Calculations on Heusler GaHfCo2 with r2SCAN, from the Fermi surface yield an average plasma frequency ωp of 3.87 eV.
Calculations on trigonal MnW5B18 [P3m1, trigonal] with LDA yield a volume per atom of 8.7 Å³/atom.
Calculations on tetragonal TaScN2 [P4/mmm, tetragonal] with r²SCAN yield a shear elastic modulus of 177 GPa and a Young's modulus (Y) of 441 GPa.
With r²SCAN, we obtain for monoclinic TaYbSr2O6 [P21/c, monoclinic] a volume per atom of 13.8 Å³/atom.
Calculations on Rh3Te8 [R-3] with r2SCAN+rVV10 yield a volume per atom of 24.5 Å³/atom.
Calculations on monoclinic V2Mg2CuO8 [P21/c, monoclinic] (pH: 7) with a Pourbaix diagram (r2SCAN+U, with tabulated energies of ions and oxides) yield a Pourbaix decomposition energy at pH 7 and 1.23 V of 0.07 eV per atom, a dissolved plus gaseous atom fraction on an O- and H-free basis (pH = 7, E = 1.23 V) of 80 % and a volume of oxygen-bearing solid decomposition products relative to the original volume at 1.23 V and pH 7 of 0.1.
With r²SCAN, we obtain for a (131)-oriented orthorhombic SnRhMg3 surface [Cmcm, orthorhombic] a surface energy per unit area of 1.00 J m-2.
Calculations on hexagonal Lu2CBi [P63/mmc, hexagonal] with r²SCAN yield a shear elastic modulus of 53 GPa and a Young's modulus (Y) of 133 GPa.
With the study of doping limits (r2SCAN+rVV10, against HSE06's band edges), we obtain for tetragonal SnBeCu2Te4 [I-4, tetragonal] an n-type Fermi-level pinning position below the conduction band edge of 0.33 eV, a Fermi-level limit for hole doping, measured upward from the top of the valence band of -0.19 eV and a lower of the n-type and p-type doping limits of -0.19 eV.
Calculations on scandium orthoaluminate perovskite with r2SCAN+rVV10 yield an elongation ratio of the Wulff shape of 1.03, a flatness of the crystal's equilibrium form of 1.09, a largest {hkl} Wulff area fraction of 53 %, a surface energy weighted by Wulff facet area fractions of 2.033 J m-2, a formation energy E_f of 5 nm NPs of -3.489 eV per atom and a Wulff crystal sphericity of 0.94.
With r2SCAN+rVV10, we obtain for monoclinic B8O [Cm, monoclinic] a B0 of 218 GPa.
Calculations on orthorhombic CaFeO5As [P212121, orthorhombic] with r2SCAN+U yield a magnetization M of 0.00 Bohr magnetons per atom.
Calculations on tetragonal ZnMnGe [P4/nmm, tetragonal] with r²SCAN yield a formation energy per atom of -0.07 eV per atom.
Calculations on tetragonal SnMgCu2Te4 [I-42m, tetragonal] (temperature: 300, bands: hse06, doping: 20) with Boltzmann transport with scattering in proportion to the density of states (r2SCAN's bands fitted to HSE06's, with spin-orbit coupling) yield a S (n-type, 10²⁰ cm⁻³, 300 K, τ ∝ 1/DOS) of -27 μV/K and a Seebeck coefficient α at 300 K for 10²⁰ cm⁻³ hole doping with relaxation time τ ∝ 1/DOS of 54 μV/K.
With HSE06, we obtain for Ba2ZrTiO6 [Fm-3m] a calculated band-gap energy of 3.87 eV. Measurements on Ba2ZrTiO6 (alloy, Pm-3m) find a band gap of 3.3 eV (diffuse reflectance).
Calculations on HfZr4TiSi4 [P4/m] with r²SCAN yield a largest site-resolved magnetic moment of 0.85 Bohr magnetons, a magnetisation μ0M of 0.00 T, a modulus of the electron spin polarization P(EF) of 0.00 % and an E(lowest non-FM order) − E(FM) of -34 meV per magnetic atom.